Simulation summary

A Hf dopant on a Nb site in LiNbCoAl [F-43m, cubic] (1 in 16) was studied in DFT-PBEsol, where its calculated widest DOS gap near the Fermi level EF equals 0.479 eV and its calculated gap between the highest occupied and lowest unoccupied levels equals 0.000 eV. Within DFT-HSE06, a neutral Sb antisite on the Al site (next to 1 P and 3 Sb) in ordered AlP0.4Sb0.6 [Imm2, orthorhombic] (30-atom cell) is found to have a calculated widest DOS gap near the Fermi level EF of 0.385 eV and a calculated gap between the highest occupied and lowest unoccupied levels of 0.385 eV. Within LC-ωPBE, Cu2B2S3Se [C2, monoclinic] is found to have a calculated widest DOS gap near the Fermi level EF of 7.332 eV and a calculated gap between the highest occupied and lowest unoccupied levels of 7.332 eV. A neutral Li interstitial in Cs3H2F [P-3m1] (24-atom cell) was studied in DFT-HSE06, where its calculated widest DOS gap near the Fermi level EF equals 3.392 eV and its calculated gap between the highest occupied and lowest unoccupied levels equals 0.000 eV. A neutral Cs vacancy in Cs2ZnS2 [Ibam, orthorhombic] (30-atom cell) was studied in r²SCAN+D3(BJ)-ATM, where its calculated widest DOS gap near the Fermi level EF equals 3.178 eV and its calculated gap between the highest occupied and lowest unoccupied levels equals 0.000 eV. A neutral S antisite on the Se site (site 3 of 3) in MgZn7S5Se3 [P3m1, trigonal] (48-atom cell) was studied in DFT-PBEsol, where its calculated widest DOS gap near the Fermi level EF equals 1.497 eV and its calculated gap between the highest occupied and lowest unoccupied levels equals 1.497 eV. Within DFT-PBEsol, N substituting for O (2-fold site) in Ca3Ga2O6 [I4/mmm] (8.33% N) (remark: doubtful: the moment doesn't fit the electron count, so bands are partly filled on this k-mesh) is found to have a calculated widest DOS gap near the Fermi level EF of 1.358 eV and a calculated gap between the highest occupied and lowest unoccupied levels of 0.000 eV. CdZnIn4O8 [R3m, rhombohedral] was studied in DFT-PBEsol, where its calculated widest DOS gap near the Fermi level EF equals 0.390 eV and its calculated gap between the highest occupied and lowest unoccupied levels equals 0.390 eV. BaSi4O9 [P-6c2, hexagonal] was studied in r²SCAN-L, where its calculated widest DOS gap near the Fermi level EF equals 4.659 eV and its calculated gap between the highest occupied and lowest unoccupied levels equals 4.659 eV. Within B3LYP+SOC, Pb4Cd3S7 [Cm, monoclinic] is found to have a calculated widest DOS gap near the Fermi level EF of 1.288 eV and a calculated gap between the highest occupied and lowest unoccupied levels of 1.288 eV. Within HISS, a P dopant on a N site (next to 2 In and 4 Sc) in Sc2InGaN4 [Pmmm, orthorhombic] (1 in 16) is found to have a calculated widest DOS gap near the Fermi level EF of 1.259 eV and a calculated gap between the highest occupied and lowest unoccupied levels of 1.259 eV. A neutral P vacancy in Cs2Al2P2O9 [P-1] (45-atom cell) was studied in DFT-PBEsol, where its calculated widest DOS gap near the Fermi level EF equals 2.991 eV and its calculated gap between the highest occupied and lowest unoccupied levels equals 0.923 eV. Na2LiCoH6 [P-3m1, trigonal] was studied in DFT-HSE06, where its calculated widest DOS gap near the Fermi level EF equals 4.243 eV and its calculated gap between the highest occupied and lowest unoccupied levels equals 4.243 eV. A neutral O vacancy (next to 3 Ga) in ZnGa2GeO6 [P-3m1, trigonal] (40-atom cell) was studied in r²SCANh, where its calculated widest DOS gap near the Fermi level EF equals 0.800 eV and its calculated gap between the highest occupied and lowest unoccupied levels equals 0.800 eV. A neutral Zr antisite on the Sn site (site 2 of 2) in Hf2ZrSn2S10 [Cm, monoclinic] (30-atom cell) was studied in HSE06+D3(BJ), where its calculated widest DOS gap near the Fermi level EF equals 1.281 eV and its calculated gap between the highest occupied and lowest unoccupied levels equals 1.281 eV. MgCdZn4S6 [P3m1, trigonal] was studied in DD-r²SCANH, where its calculated widest DOS gap near the Fermi level EF equals 3.438 eV and its calculated gap between the highest occupied and lowest unoccupied levels equals 3.438 eV. An I dopant on a Se site in Mg2CdZnSe4 [I-42m, tetragonal] (1 in 16) was studied in DFT-PBEsol, where its calculated widest DOS gap near the Fermi level EF equals 1.509 eV and its calculated gap between the highest occupied and lowest unoccupied levels equals 0.000 eV. P substituting for Se in MgCd2SeTe2 [C2] (1 in 4) was studied in DFT-r2SCAN (remark: doubtful), where its calculated widest DOS gap near the Fermi level EF equals 0.996 eV and its calculated gap between the highest occupied and lowest unoccupied levels equals 0.000 eV. An In dopant on a Ga site in GaAl3PAs3 [Pmm2, orthorhombic] (1 in 4) was studied in DFT-HSE06, where its calculated widest DOS gap near the Fermi level EF equals 2.021 eV and its calculated gap between the highest occupied and lowest unoccupied levels equals 2.021 eV. Experimentally, ZnTe (P63mc) has a band gap of 2.3 eV (nanostructure, micro-photoluminescence of single nanowires at room temperature). Within TASK, a Nb dopant on a Zn site in wurtzite zinc telluride (1 in 18) is found to have a calculated widest DOS gap near the Fermi level EF of 0.788 eV and a calculated gap between the highest occupied and lowest unoccupied levels of 0.000 eV. Within HSEsol+SOC, InGaPSb [P3m1, trigonal] is found to have a calculated widest DOS gap near the Fermi level EF of 0.403 eV and a calculated gap between the highest occupied and lowest unoccupied levels of 0.403 eV. A neutral B vacancy in GaAlBN3 [Cc, monoclinic] (36-atom cell) was studied in DFT-HSE06 (remark: doubtful: the cell, or its vacuum, may be too small for this result), where its calculated widest DOS gap near the Fermi level EF equals 1.831 eV, its calculated gap between the highest occupied and lowest unoccupied levels equals 1.289 eV, its net spin magnetization integrated over the cell equals 1 μ_B and its maximum site-projected spin moment equals 0.572 μ_B. Within DFT-HSE06, Ba2Mn2As2O [C2/m, monoclinic] is found to have a calculated widest DOS gap near the Fermi level EF of 1.631 eV, a calculated gap between the highest occupied and lowest unoccupied levels of 1.631 eV and a maximum site-projected spin moment of 4.004 μ_B. A neutral F vacancy in MnS2O6F2 [P-3] (33-atom cell) was studied in rVV10, where its calculated widest DOS gap near the Fermi level EF equals 1.674 eV and its calculated gap between the highest occupied and lowest unoccupied levels equals 0.556 eV.